DFT results

TiSnPt₂Se₈ (space group Cm, No. 8), freestanding sheet, 1 layer by HSE06+D3 -> theoretical band gap 1.27 eV
LN-type zinc metatitanate by DFT-r2SCAN -> a 5.092 angstrom, unit-cell parameter c 13.76 angstrom [measured: a = 5.095, c = 13.718 Å (powder X-ray diffraction)]
Cu2CdI4 (space group Fmm2) by DFT-r2SCAN -> electron effective mass m* 0.26 m_0
MgCrGaS₄ (space group Imma, No. 74), neutral antisite Ga on the Cr sublattice, 28-atom cell by evGW0@r2SCAN -> theoretical largest eigenvalue gap in the neighborhood of the Fermi level 2.098 eV, theoretical ε(lowest unoccupied) − ε(highest occupied) 2.098 eV
FeRh₄AuGa₂ (space group P4/mmm, No. 123) by WC -> D(E) averaged from about 0.4 eV below to about 0.4 eV above E_F 0.760 states/eV per atom, spin polarisation of the electronic states near the Fermi level 3.72 %, largest atomic spin magnetic moment 3.077 μB
Cd2SPo (space group I-42d), (110) surface, 4.4 Å film by DFT-HSE06 -> ionization energy 5.95 eV
WFePt2 (space group P4/mmm), (110) surface, 3.8 Å film by r2SCAN+rVV10 -> total magnetic moment per atom 0.91 Bohr magnetons per atom
CaLaAgTe₃ (space group P2₁/m, No. 11) by DFT (LDA) -> theoretical band gap 0.55 eV
ordered CaCuAs₀.₅Sb₀.₅ (space group P-6m2, No. 187), neutral vacant As site, 24-atom cell by DFT-PBEsol -> D(E) averaged from about 0.4 eV below to about 0.4 eV above E_F 0.236 states/eV per atom
yttrium disilicide (space group Fddd, No. 70) by DFT-r2SCAN -> theoretical band gap 0.00 eV [measured: YSi2 (phase not stated): band gap = 0 eV (metallic, no gap)]
Ag2HgSiS4 (space group Pmn21), Zn substituting for Hg, 1 in 4 by r2SCAN+D3(BJ)-ATM -> ΔE_sub -1.36 eV
CaLaNi₄Ge₂(11-20) surface (space group P-6m2, No. 187), 4.1 Å film by HSEsol -> work function Φ 3.53 eV
Y₃NiAl₃Ge₂(10-10) surface (space group P-62m, No. 189), 11.9 Å film by DFT-r2SCAN -> surface energy per unit area 1.14 J/m²
Pd7GaAs2 (space group I4/mmm), (100) surface, 5.9 Å film by DFT-r2SCAN -> work function Φ 4.54 eV
Hf4TiN5 (space group I4/m), (001) surface, 8.9 Å film by r2SCAN+SOC -> work function Φ 2.03 eV
ordered In₀.₅Ga₀.₅Se₀.₅Te₀.₅ (space group P3m1, No. 156), neutral antisite In on the Ga sublattice (site 3 of 3), 36-atom cell, from the pure elements by r2SCAN+D3(BJ) -> ΔE_f -0.29 eV
Cd₃SnTe₄ (space group I-42m, No. 121), Sb replacing Sn, 1 in 4 by PET-MAD-S 1.6 (machine-learned potential) -> ΔE_sub 0.87 eV
CrZrCN (space group R3m, No. 160), Hf replacing Zr, 25% Hf by DFT-PBEsol (remark: not the ground state) -> D(E) averaged from about 0.4 eV below to about 0.4 eV above E_F 0.555 states/eV per atom, spin polarisation of the electronic states near the Fermi level 49.21 %, total magnetization of the cell 8.675 μB, largest atomic spin magnetic moment 2.024 μB
W₃VS₇Se (space group P3m1, No. 156), neutral vacant S site (site 6 of 7), 36-atom cell by HSE06+D3(BJ) -> D(E) averaged from about 0.4 eV below to about 0.4 eV above E_F 0.058 states/eV per atom, spin polarisation of the electronic states near the Fermi level 15.83 %, total magnetization of the cell 3.113 μB, largest atomic spin magnetic moment 1.124 μB
HfTi2SiO8 (space group P2/m), neutral O vacancy (next to 2 Hf and 1 Ti), 48-atom cell, from the pure elements by r2SCAN+rVV10 -> ΔE_f 6.38 eV
CeCrS3 (space group Pnma), (010) surface, 7.4 Å film by MS0 (remark: doubtful: it includes the strain energy of another functional's geometry) -> surface energy per unit area 0.86 J/m²
LaRh₂P₂(100) surface (space group P4/nmm, No. 129), 6.2 Å film by DFT-r2SCAN -> work function Φ 3.73 eV
CaRuO3 (space group R-3c) by HSE12 (remark: doubtful) -> total magnetic moment per atom 0.40 Bohr magnetons per atom
Ba2Pd3In (space group R-3m) by TM -> D(E) averaged from about 0.4 eV below to about 0.4 eV above E_F 0.600 states/eV per atom